DFT results

CaCoNiGe$_2$ (P4$_2$/mmc, tetragonal) | HSE12 | calculated band gap 0.00 eV
Cd$_3$Zn$_4$S$_3$Te$_4$ (R3m, rhombohedral) | DFT (PBEsol) | energy of formation -0.45 eV/atom
La$_2$YBiTe$_2$ (Imm2, orthorhombic) | DFT (PBEsol) | volume 32.0 Å³/atom
Hf3GeO (Cmcm), +1.2% uniaxial strain along [100] | DFT (r2SCAN) | reflectance at 589 nm 50.01 % | refractive index at 589 nm 3.121 | extinction coefficient at 589 nm 2.827 | refractive index at 193 nm 1.867 | extinction coefficient at 193 nm 1.841
ordered PbSi$_{0.25}$Ge$_{0.75}$ (Pmm2, orthorhombic) | optB86b-vdW (remark: doubtful: it includes the strain energy of another functional's geometry) | energy of formation 0.27 eV/atom
Cs3 K1 O6 Rb2 (Imm2, No. 44), (001) in-plane biaxial strain of -1.2% | hybrid DFT (HSE06) | calculated smallest direct gap 3.274 eV | hole mass (harmonic mean over directions) 2.023 m_e | energy relative to the unstrained cell 1.323 meV/atom | mean in-plane stress, positive in tension -0.598 GPa
Pb2SnS3 (Pmmn), -0.5% biaxial strain in the (001) plane | rMS-RPBEl | calculated band gap 0.77 eV
K$_4$NiPdS$_4$ (C2/m, monoclinic), under biaxial strain of -1.2% in the (001) plane | DD-r2SCANH | calculated band gap 2.69 eV
C$_4$H$_6$N$_2$Se$_3$ (P2$_1$/c, monoclinic) | PET-MAD-S 1.6+D3(BJ) (machine-learned potential) (remark: without LO-TO splitting) | top optical phonon 3164 cm-1
NbMoWReSe8 (Pmm2), +1.5% biaxial strain in the (010) plane, other dimensions held | DFT (r2SCAN) | density of states within about 0.4 eV of the Fermi level 0.389 states/eV per atom
In$_3$Se$_2$S (Immm, orthorhombic), lattice fixed to that of Sc$_3$Se$_2$S | DFT (PBEsol) | density of states within about 0.2 eV of the Fermi level 0.361 states/eV per atom
MgZn4O5 (Immm) | MACE-MPA-0+D3(BJ) (machine-learned potential) | energy of formation -1.78 eV/atom
Ti$_3$Pt (Pm-3m, cubic) | DFT (r2SCAN) (remark: without LO-TO splitting) | top optical phonon 297 cm-1
Zn$_7$PbSe$_7$Te (P3m1, trigonal) | DFT (r2SCAN) | energy of formation -0.72 eV/atom
LaIrSbO$_6$ (P312, trigonal), under biaxial strain of -4.5% in the (0001) plane | HSE12s | net moment 0.11 μB/atom
Sc2InN (R-3m) | MN15-L | density of states within about 0.2 eV of the Fermi level 0.476 states/eV per atom | mean Fermi velocity 4.943 10⁵ m/s
Mn$_7$PdN$_2$ (P4/mmm, tetragonal) | DFT (PBEsol) (remark: not the ground state; doubtful) | lattice constant a 3.711 Å | lattice constant c 7.712 Å | density 8.113 g/cm³ | mean distance to the nearest neighbour 2.022 Å
IrHgSe$_4$ (P2/m, monoclinic) | hybrid DFT (HSE06) | density of states within about 0.2 eV of the Fermi level 0.384 states/eV per atom
BiCrBr6 (C2) | LDA (VWN) | calculated band gap 1.02 eV
Nb3MnFe2 (P4/mmm) | DFT-LDA | calculated band gap 0.00 eV
W2Re2Se5Te3 (P3m1) | rev-vdW-DF2 | energy of formation -0.15 eV/atom
GeBi$_2$Se$_2$Te$_2$ (R-3m, rhombohedral), under 4 GPa pressure | DFT (PBEsol) | density of states within about 0.2 eV of the Fermi level 0.403 states/eV per atom
Ta$_3$CaN (Cmcm, orthorhombic) | hybrid DFT (HSE06) | calculated band gap 0.00 eV
InSb (Cmcm), -1% biaxial strain in the (100) plane | MS-PBEl | volume 27.5 Å³/atom; vs measured: unstrained InSb (F-43m): volume = 33.98 Å³/atom (diffraction)
BaAu2P4 (Fddd), at 4 GPa | DFT (PBEsol) | calculated band gap 0.22 eV
ordered VTe$_{0.75}$Se$_{1.25}$ (Pm, monoclinic) | DFT (r2SCAN) | mean distance from the V site to its 6 nearest neighbours 2.558 Å
Na2Zn3Cd5P2As4 (Fmm2) | hybrid DFT (HSE06) | calculated band gap 0.56 eV
CaLaCo$_4$As$_4$ (P4/mmm, tetragonal) | DFT (r2SCAN) | transverse speed of sound in a polycrystal 2.729 km/s | elastic Debye temperature 353.2 K
ErCoC (P4$_2$/mmc, tetragonal) | DFT (PBEsol) | lattice constant a 3.579 Å | lattice constant c 6.676 Å | density 9.250 g/cm³ | mean distance to the nearest neighbour 2.009 Å | shortest distance from C to its first shell of neighbours 1.790 Å | longest distance from C to its first shell of neighbours 1.790 Å
Sc3In3WO12 (R3) | hybrid DFT (HSE06) | volume 11.9 Å³/atom
MgCo$_2$Pb (P4/mmm, tetragonal) | DFT (PBEsol) | elastic Debye temperature 342.4 K
Hf$_2$V$_2$CN$_3$ (Cmmm, orthorhombic) | PET-OMat-S (machine-learned potential) | lowest optical phonon at the zone centre (negative if imaginary) 126.2 cm⁻¹